Calculated properties

At the SevenNet-l3i5 (machine-learned potential) level, ScIn2AlO6 (scandium indium aluminum oxide) (space group R3) shows an incompressibility of 169 GPa. According to MACE-MPA-0 (machine-learned potential), CsHgSe (cesium mercury selenide) (space group Cmcm) (remark: doubtful: it relaxed to a cell whose proportions differ from the given one's by over 8%) has an atomic volume of 46.3 A^3/atom. Experimentally, unstrained GaPO4 (P3121) has a band gap of 7.1 eV. At the RPBE level, α-GaPO4 (space group P3121) (+2% biaxial strain in the (0001) plane) shows a theoretical smallest valence-to-conduction band gap at the same k-point of 4.622 eV. At the vdW-DF level, Li2TaNbO6 (lithium tantalum niobium oxide) (space group R-3) shows an elastic constant C13 of 94.88 GPa, an elastic constant C33 of 259.6 GPa, an elastic constant C44 of 105.9 GPa, a Hill-averaged Poisson ratio of 0.220, a longitudinal wave velocity of the polycrystalline aggregate of 6.778 km s⁻¹ and a polycrystalline transverse sound velocity of 4.060 km s⁻¹. According to CHGNet 0.3.0+D3(BJ) (machine-learned potential), CdZn5O6 (cadmium zinc oxide) (space group Cm) (-1.5% biaxial strain parallel to (010)) has an atomic volume of 12.7 A^3/atom. At the PBE level, Ag2Au2TeSe (space group Amm2) shows a calculated density of 8.606 g cm⁻³, a mean NN distance of 2.600 Å, a lattice parameter a of 8.073 Å, a b-axis lattice constant of 4.614 Å, a lattice parameter c of 8.456 Å and an average distance from the Te site to its 4 nearest neighbors of 2.722 Å. According to PBE, SnGe2Te3 (space group P-3m1) has a lattice parameter a of 4.329 Å, a lattice parameter c of 10.64 Å, a calculated density of 6.219 g cm⁻³ and a mean NN distance of 3.040 Å. In experiments on unstrained K2OsBr6 (Fm-3m), the volume is 30.35 Å³/atom (diffraction). According to PBEsol, antifluorite K2OsBr6 (+2% [001] uniaxial strain) has an atomic volume of 29.7 A^3/atom. According to mBJ, La2PbSnO6 (space group R-3) (+2.4% uniaxial strain along [11-20]) has a theoretical smallest valence-to-conduction band gap at the same k-point of 3.796 eV. According to PBEsol, rock-salt InTe (remark: without LO-TO splitting) has a highest Γ-point phonon frequency of 90 cm-1. At the PBE level, Ba2SrTi3O9 (barium strontium titanium oxide) (space group P-3m1) shows a formation energy per atom of -3.11 eV atom⁻¹. At the MACE-MPA-0+D3(BJ) (machine-learned potential) level, Ca2GaTaN4 (calcium gallium tantalum nitride) (space group P4mm) (remark: without LO-TO splitting) shows a highest Γ-point phonon frequency of 718 cm-1. At the r2SCAN level, Pt4GeSi3 (space group Pm) (-1.2% biaxial strain parallel to (100)) shows a lattice parameter a of 5.739 Å, a b-axis lattice constant of 3.580 Å, a lattice parameter c of 5.941 Å, a calculated density of 12.75 g cm⁻³, a mean NN distance of 2.428 Å and a shortest center-to-vertex distance in the Pt coordination polyhedron of 2.410 Å. At the GFN1-xTB (tight binding) level, In4AsP3 (space group P-43m) shows an incompressibility of 64 GPa. As measured, YPO4 (I41/amd) has an optical gap of 8.55 eV (powder, 7 K, exciton peak in VUV luminescence excitation spectrum). According to r2SCAN, xenotime YPO4 (space group I4_1/amd) has a theoretical bandgap of 6.60 eV. According to PBEsol, MgCdSSe (space group P3m1) (remark: without LO-TO splitting) has a highest Γ-point phonon frequency of 331 cm-1.